DFT results

In3Al2N2P3 [R3m], +1.2% uniaxial strain along [1-100] | r²SCAN+D4 | calculated electronic band gap: 0.00 eV
H [P6$_{3}$/mmc], 4 GPa | HSE06+D3 | calculated electronic band gap: 8.26 eV; vs experimental value: H2 (solid, P63/mmc) at ambient pressure: band gap = 15.0 eV (solid molecular hydrogen)
Hf4TaW3Si4 [I-42m], -2.25% biaxial strain in the (001) plane | HSE | calculated electronic band gap: 0.00 eV
K2NiF4-type Rb$_{2}$ZnF$_{4}$ | HSE | calculated electronic band gap: 6.73 eV
WMoGeSi$_{3}$ [P4/mmm] | r²SCAN | calculated electronic band gap: 0.00 eV
Bi$_{2}$O$_{2}$S [Pnnm], 4 GPa | HSE | calculated electronic band gap: 1.52 eV
WCo$_{3}$In$_{2}$ [P4/mmm] | HSE | calculated electronic band gap: 0.00 eV
La$_{4}$Cu$_{2}$O [I4/mmm] | HSE12s | calculated electronic band gap: 0.00 eV
Al$_{4}$C$_{2}$SSe [I-4], applied [100]–[001] shear of +3.6% | GW (G0W0 from r²SCAN) | calculated electronic band gap: 2.37 eV
HfPtS$_{4}$ [C2/m] | r²SCAN | calculated electronic band gap: 0.95 eV
MgGeP$_{2}$O$_{8}$ [C2/m] | r²SCAN | calculated electronic band gap: 4.31 eV
Rb$_{2}$PdAsP [P2$_{1}$/m], +2.4% isotropic strain within the (001) plane | HSE | calculated electronic band gap: 1.70 eV
FrK$_{3}$Br$_{4}$ [Cmmm], at the lattice parameters of FrK$_{3}$Cl$_{4}$ | HISS+SOC | calculated electronic band gap: 5.79 eV
Mg$_{2}$Ga$_{2}$S$_{5}$ [P-3m1] | HSE06+D3 | calculated electronic band gap: 2.44 eV
MgCd$_{2}$S$_{2}$Se [P1] | GLLB-SC | calculated electronic band gap: 1.00 eV
FeRh3Al2 [P4/mmm], +3% uniaxial strain along [100], other dimensions held | PBEsol+DMFT | calculated electronic band gap: 0.00 eV
BaAgP [P-6m2], -4.5% axial strain in the [0001] direction | GGA-PBEsol (remark: doubtful: the gap is so narrow that the bands may be crossed or inverted) | calculated electronic band gap: 0.03 eV
CdInBiTe [R3m] | GGA-PBEsol | calculated electronic band gap: 0.00 eV
full-Heusler NbFe2Al [Fm-3m] | OFR2 | calculated electronic band gap: 0.44 eV
Ca$_{2}$CdTeO$_{6}$ [R3] | r²SCAN+D3(BJ) | calculated electronic band gap: 2.73 eV; vs experimental value: Ca2CdTeO6 (P21/c): band gap = 3.9 eV (powder, diffuse reflectance)
Al$_{2}$RuPd [Fm-3m], at the lattice parameters of Hf$_{2}$RuPd | optB88-vdW | calculated electronic band gap: 0.00 eV
PoGa$_{2}$Se$_{4}$ [I4/m] | HSE | calculated electronic band gap: 2.14 eV
MoCuAl [Fmmm], on the lattice of RuCuAl | HSE | calculated electronic band gap: 0.00 eV
LiSr$_{2}$NTe [P4/mmm] | GGA-PBEsol (remark: doubtful: the gap is so narrow that the bands may be crossed or inverted) | calculated electronic band gap: 0.03 eV